Computed values

[PBE] trigonal SnGe9Si6 (P3m1, no. 156), +1% strain applied along the [0001] axis: volume = 23.3 Å³ per atom
[PBE+D3(BJ)] trigonal Se (P3221): volume = 24.4 Å³ per atom [experiment: volume = 26.10 Å³/atom (diffraction)]
[PBE] orthorhombic VWC2 (Pmm2, no. 25): volume = 10.0 Å³ per atom
[r2SCAN] sinoite (disilicon dinitride oxide), ε_biax = -0.8% in the (001) plane: volume = 11.7 Å³ per atom [experiment: unstrained Si2N2O (Cmc21): volume = 11.76 Å³/atom (diffraction)]
[PBEsol] CaFeF4 (I4/mcm), +1.2% biaxial strain in the (001) plane: volume = 12.8 Å³ per atom
[PBE] trigonal CuAu2Ge3 (P-3m1, no. 164), ε_biax = +0.75% in the (0001) plane: volume = 18.9 Å³ per atom
[LDA] rhombohedral TlNaF4 (R-3m, no. 166): volume = 12.7 Å³ per atom
[LDA] monoclinic Cu5Ni (C2/m, no. 12), ε_biax = -1% in the (001) plane: volume = 10.6 Å³ per atom